Task: estimate the DFT (PBEsol) result for gamma-Si3N4 (Fd-3m).
Answer: mean atomic volume 8.3 Å3/atom
As measured, Si3N4 (P63/m) has a volume of 10.40 Å³/atom (295 K, diffraction).

Q: What does DFT (PBEsol) give for Ba₂RuTaO₆ (P4/mmm, No. 123)?
A: The mean atomic volume is 13.2 Å3/atom.

Q: What does AM05 give for HfO₂ (P4₂/nmc, No. 137) (-2.4% uniaxial strain along [001])?
A: The mean atomic volume is 10.7 Å3/atom.
As measured, unstrained HfO2 (P21/c) has a volume of 11.53 Å³/atom (diffraction).

Q: What does Tersoff (force field) give for GeSi₁₁ (Cm, No. 8) (+3.6% biaxial strain in the (001) plane)?
A: The mean atomic volume is 21.1 Å3/atom.

Task: estimate the DFT (LDA) result for hcp Mg (P6₃/mmc, No. 194) (+1.5% uniaxial strain along [11-20]).
Answer: mean atomic volume 21.7 Å3/atom
In the lab, unstrained Mg (P63/mmc) shows a volume of 23.24 Å³/atom (diffraction).

Task: estimate the DFT (PBE) result for Mg₂PCl (R3m, No. 160) (+2.4% biaxial strain in the (0001) plane).
Answer: mean atomic volume 26.6 Å3/atom

Q: What does DFT (PBE) give for Sc₂S₃ (C2/m, No. 12) (+0.5% uniaxial strain along [010])?
A: The mean atomic volume is 21.4 Å3/atom.

Task: estimate the PBE+D3(BJ) result for TiVCl6 (P-31m).
Answer: mean atomic volume 23.5 Å3/atom